First-principles data

Crystal, Symmetry, System, Functional, V/N [Å^3/atom], measured
A15 IrMo3, -, -1% [111] uniaxial strain, HSE06, 15.0, -
In3Ru, "P42/mnm, No. 136", "biaxial ε∥ = -1%, (110) plane", optPBE-vdW, 23.1, -
C3PZr4, "Pm-3m, No. 221", -, WC, 14.2, -
ordered Sn0.25Ge0.75, "R3m, No. 160", "biaxial ε∥ = +0.5%, (0001) plane", r²SCAN, 26.0, -
SrMgInZn, R3m, -, r²SCAN+SOC, 27.6, -
C54 Ge2Ti, "Fddd, No. 70", "biaxial ε∥ = +0.5%, (001) plane", optB86b-vdW, 16.2, unstrained Ge2Ti (Fddd): volume = 15.97 Å³/atom (diffraction)
ordered RbCd0.5Zn0.5Sb, "P-6m2, No. 187", -, PBEsol0, 34.6, -
B4As3P, P-43m, -, MS1, 13.2, -
Au2Ca2F2SeTe, "P4mm, No. 99", -, vdW-DF, 21.2, -
CInLuTi2, "P4/mmm, No. 123", -, r²SCAN, 17.1, -
HfRuCoAl, F-43m, -, LDA, 13.8, -
IrPdPt2, "P4/mmm, No. 123", -, PET-OMat-S (machine-learned potential), 15.2, -
Au2Ga2Y, "I4/mmm, No. 139", -, r²SCAN+SOC, 19.6, -
AlNaSe2, "I-42d, No. 122", -, PET-OMAD-S (machine-learned potential), 25.8, AlNaSe2 (C2/c): volume = 24.88 Å³/atom (diffraction)
L21 AlCo2Fe, -, -1.2% [001] uniaxial strain, SevenNet-l3i5 (machine-learned potential), 11.6, -
FeMn, "Pm-3m, No. 221", -, MACE-MPA-0 (machine-learned potential), 11.1, -